Crystal & Space group & Case & Method & Calculated band gap [eV] & expt. \\
\hline
Au2 Pd1 Sn4(110) surface & C2/m, monoclinic & 3.9 Å thick film & r2SCAN+D3(BJ)-ATM & 0.00 & - \\
Co3 Ru3 Ta1 Ti1 & Pm, monoclinic & - & vdW-DF-C09 & 0.00 & - \\
Bi1 La1 O4 & I4$_{1}$/a, tetragonal & - & DFT (PBEsol) & 0.98 & - \\
stishovite (SiO2) & P42/mnm & (110) surface, 8.9 Å film & DFT (PBEsol) & 3.45 & bulk SiO2 (P42/mnm): optical gap = 8.75 eV (single crystal, 290 K, optical absorption threshold) \\
Sr2TaO4 & I4/mmm & (100) surface, 8.0 Å film & DFT (PBEsol) & 0.00 & - \\
In2 S1 Se1 & Pmn2$_{1}$, orthorhombic & 2D form, layer count 2 & HISS & 2.40 & - \\
As1 S2 Sc3 & P$\bar{3}$m1, trigonal & - & HSE06 hybrid DFT & 0.00 & - \\
Mg1 Pb2 S3(001) surface & Immm, orthorhombic & 12.2 Å thick film & MS1 & 1.50 & - \\
Ca1 P1 Ru1(100) surface & P4/nmm, tetragonal & 12.1 Å thick film & HSE12 & 0.00 & - \\
Nb4 Rh1 Ti4(100) surface & I4/mmm, tetragonal & 9.6 Å thick film & rev-vdW-DF2 & 0.00 & - \\
Hf2S3Te & C2/m & sheet, 4 layers & HSE06+D3 & 0.48 & - \\
P4 V1 & C2/c, monoclinic & - & HSE06 hybrid DFT & 0.00 & - \\